Ni3Sn-type ZrNi3 by r2SCAN -> atomic volume 12.8 A^3/atom [experiment: volume 13.27 Å³/atom (diffraction)]
luzonite-type InGa3P4 (space group P-43m) by r2SCAN -> atomic volume 21.6 A^3/atom
U2IrC2 (space group I4/mmm) by r2SCAN -> atomic volume 15.3 A^3/atom [experiment: volume 15.12 Å³/atom (diffraction)]
Nb5Rh (space group No. 65) by PBEsol -> atomic volume 16.8 A^3/atom
tavorite V(PO4)F by r2SCAN+rVV10 -> atomic volume 11.3 A^3/atom
In4SnSe8 (space group No. 81) by r2SCAN+rVV10 -> atomic volume 29.3 A^3/atom
ErRhIn (space group No. 189) by r2SCAN -> atomic volume 20.6 A^3/atom [experiment: volume 20.55 Å³/atom (diffraction)]
BaSrPb2O6 (space group No. 26) by r2SCAN -> atomic volume 15.3 A^3/atom
Lu3AlN2 (space group No. 194) by r2SCAN -> atomic volume 16.6 A^3/atom
LuPtIn (space group P-62m) by r2SCAN -> atomic volume 20.8 A^3/atom
MgAs2 (space group I4122) by r2SCAN -> atomic volume 24.2 A^3/atom
Cu2InBSe4 (space group No. 82) by HSE06 -> atomic volume 20.8 A^3/atom
Ba3Ti3O8 (space group No. 12) by HSE06 -> atomic volume 14.0 A^3/atom
La6OsO12 (space group R-3) by r2SCAN -> atomic volume 16.0 A^3/atom
Fe4Ni3 (space group No. 2) by r2SCAN -> atomic volume 11.3 A^3/atom
InSn2Te3 (space group No. 164) by PBEsol -> atomic volume 30.4 A^3/atom
ZnCr2O4 (space group No. 227) by r2SCAN -> atomic volume 10.3 A^3/atom [experiment: volume 10.32 Å³/atom (298 K, diffraction)]
CrNiAs2 (space group No. 164) by r2SCAN -> atomic volume 15.3 A^3/atom
Sc12Co5Al (space group No. 71) by PBEsol -> atomic volume 18.4 A^3/atom
Cu2TiSe3 (space group No. 12) by HSEsol -> atomic volume 18.8 A^3/atom
PdAuSe4 (space group No. 10) by r2SCAN -> atomic volume 22.6 A^3/atom
Ag2CdSiS4 (space group No. 121) by r2SCAN+rVV10 -> atomic volume 21.9 A^3/atom
Ba8La (space group No. 139) by r2SCAN -> atomic volume 62.7 A^3/atom
La2MgTiO6 (space group P21/c) by r2SCAN+rVV10 -> atomic volume 12.1 A^3/atom [experiment: volume 12.10 Å³/atom (diffraction)]